First-principles data

* barium manganese oxide (Ba3Mn2O5) (space group Immm), at the lattice parameters of Ba3Cu2O5: r2SCAN meta-GGA DOS within ~0.2 eV of E_F 0.133 states/eV per atom, spin polarization near E_F 9.56 %, largest on-site spin moment 3.249 Bohr magnetons
* zirconium nickel silicide (ZrNiSi) (space group Imma): HSE06 hybrid DFT (remark: without LO-TO splitting) maximum zone-center phonon frequency (no LO-TO splitting) 422 cm⁻¹
* Hf4SiC2As (space group P-6m2), on the lattice of Ti4SiC2As: DFT (PBEsol) DOS within ~0.2 eV of E_F 0.315 states/eV per atom
* calcium ytterbium cobalt germanide (CaYbCo4Ge4) (space group Cmmm): DFT (PBEsol) (remark: doubtful: it relaxed to a cell whose proportions differ from the given one's by over 8%) longitudinal acoustic velocity (polycrystalline average) 5.153 km s⁻¹, v_t (polycrystal) 2.966 km s⁻¹, Debye characteristic temperature from elastic data 394.2 K
* Al1 Ga1 S2 Se1 (space group Cm), +1% biaxial strain parallel to (100): PET-OMAD-S (machine-learned potential) (remark: without LO-TO splitting) maximum zone-center phonon frequency (no LO-TO splitting) 480 cm⁻¹
* rutile SnO2, -3% uniaxial deformation along [001], cell otherwise fixed: MACE-MPA-0 (machine-learned potential) (remark: without LO-TO splitting) maximum zone-center phonon frequency (no LO-TO splitting) 740 cm⁻¹ [measured: unstrained SnO2 (rutile (cassiterite), P42/mnm): highest zone-centre phonon 773 cm⁻¹ (Raman)]
* Ti2CuPb intermetallic (space group P4/mmm): HSE12s calculated electronic band gap 0.00 eV
* InGa3AsSb3 (space group Cm), at 1.5 GPa: r²SCAN+SOC V/N 22.8 Å3/atom
* Nb2N (space group Pnnm): r²SCAN+SOC E_form -1.02 eV atom⁻¹ [measured: Nb2N (hexagonal, P63/mmc): formation enthalpy -61.1 kcal/mol]
* As1 Br2 Ca1 Cl1 Pb2 (space group P4/mmm), at the lattice parameters of Pb2CaSbBr2Cl: HSE06 hybrid DFT (remark: without LO-TO splitting) maximum zone-center phonon frequency (no LO-TO splitting) 125 cm⁻¹
* magnesium calcium oxide (MgCaO2) (space group Pmmn): HSEsol calculated min. direct gap 5.801 eV
* Bi1 Sb1 Sc3 Te1 (space group C2/c): DFT (PBEsol) (remark: doubtful: it relaxed to a cell whose proportions differ from the given one's by over 8%) V/N 25.0 Å3/atom
* Al3 Ga1 P3 Sb1 (space group R3m): PET-OMat-S (machine-learned potential) C44 35.07 GPa, ν_H 0.263, empirically estimated Vickers hardness 5.841 GPa, longitudinal acoustic velocity (polycrystalline average) 6.034 km s⁻¹, v_t (polycrystal) 3.423 km s⁻¹, Debye characteristic temperature from elastic data 398.6 K
* Zr4AgGa (space group I422): DFT (PBEsol) lowest ω_opt(Γ) (< 0 if imaginary) 96.41 cm⁻¹, ρ_ph(300 K) in the ab plane 145.6 μΩ cm, phonon-limited electrical resistivity ρ_c at room temperature 58.38 μΩ cm, electron-phonon coupling strength λ 0.568, electronic mean free path ℓ at room temperature 2.430 nm
* Mg2SeTe (space group I-42d), at 6 GPa: DD-RSH-CAM calculated electronic band gap 4.04 eV
* Ge1 S2 (space group P3_121), -0.75% biaxial strain parallel to (0001): r2SCAN meta-GGA calculated electronic band gap 2.27 eV [measured: unstrained Ge1 S2 (phase not stated): band gap 3.4 eV]